Simulation summary

| Formula | Symmetry | System | Theory | Remark | Result | measured |
|---|---|---|---|---|---|---|
| epsilon-dititanium nitride | P42/mnm, No. 136 | - | HSE | - | cell volume per atom 12.1 Å³ per atom | volume 12.37 Å³/atom (diffraction) |
| rhombohedral Hf2Cr3Mn | R-3m, No. 166 | +1.2% axial strain in the [11-20] direction | PET-OMat-S (machine-learned potential) | - | cell volume per atom 14.7 Å³ per atom | - |
| orthorhombic MoInO4 | Cmmm, No. 65 | - | HSE | - | total magnetic moment per atom 0.17 μB/atom | - |
| Mg6Bi2N | Fm-3m | - | MS0 | - | ΔEf -0.36 eV/atom | - |
| Be2Ta | P6/mmm | - | LAK | - | density of states within about 0.2 eV of the Fermi energy 0.281 states/eV per atom; average Fermi velocity 6.138 10⁵ m/s | - |
| tetragonal LiScAgGa | I-4m2, No. 119 | - | HSE | doubtful: the gap is so narrow that the bands may be crossed or inverted | computed E_gap 0.12 eV | - |
| aluminum arsenide (AlAs) | - | (111) biaxial strain, ε∥ = +2%, ε⊥ = 0 | PBEsol+D4 | without LO-TO splitting | top zone-centre optical mode 347 cm⁻¹ | unstrained AlAs (zinc blende, F-43m): highest zone-centre phonon 363 cm⁻¹ (Raman) |
| hexagonal lead(II) telluride (PbTe) | P63/mmc, No. 194 | -0.8% axial strain in the [11-20] direction | MS2 | - | strain energy Es 0.230 meV per atom; axial stress under uniaxial loading (tensile positive) -0.254 GPa | - |
| hexagonal ZrSe | P63/mmc, No. 194 | - | GGA-PBEsol | - | unit-cell parameter a 3.475 Å; lattice constant c 7.370 Å; density 7.332 g/cc; average nearest-neighbor distance 2.724 Å | - |
| tetragonal B3N2P | I-4m2, No. 119 | -0.8% axial strain in the [110] direction | r²SCAN | - | average Poisson strain 0.142 % | - |
| monoclinic nickel(II) tungstate (NiWO4) | P2/c, No. 13 | +0.75% equibiaxial strain in (010) | HSE | not the ground state | cell volume per atom 10.8 Å³ per atom | unstrained NiWO4 (P2/c): volume 10.65 Å³/atom (diffraction) |
| tetragonal Ta3Ni | P4/mmm, No. 123 | - | HSE | doubtful: the cell is unstable against strain in DFT | elastic stiffness constant C11 225.4 GPa; elastic stiffness constant C12 242.7 GPa; elastic stiffness constant C13 163.3 GPa; elastic stiffness constant C33 320.9 GPa; elastic stiffness constant C44 61.15 GPa | - |
| tetragonal Ti2Ta5Nb | I4/mmm, No. 139 | - | GGA-PBEsol | - | cell volume per atom 17.3 Å³ per atom | - |
| cubic LaZn | Pm-3m, No. 221 | - | rev-vdW-DF2 | - | elastic stiffness constant C44 33.30 GPa; Poisson's ratio (Hill) 0.276; longitudinal sound speed in the polycrystalline material 3.619 km s⁻¹; transverse elastic wave velocity in the polycrystal 2.013 km s⁻¹; Debye temperature from elastic constants 223.6 K | - |
| tetragonal Cu2CdI4 | I-42m, No. 121 | - | PET-MAD-S 1.6 (machine-learned potential) | - | lowest zone-centre optic mode frequency (negative when imaginary) 46.94 cm⁻¹ | - |
| tetragonal Li2TlAsSe4 | I-42m, No. 121 | - | GGA-PBEsol | - | ΔEf -0.55 eV/atom | - |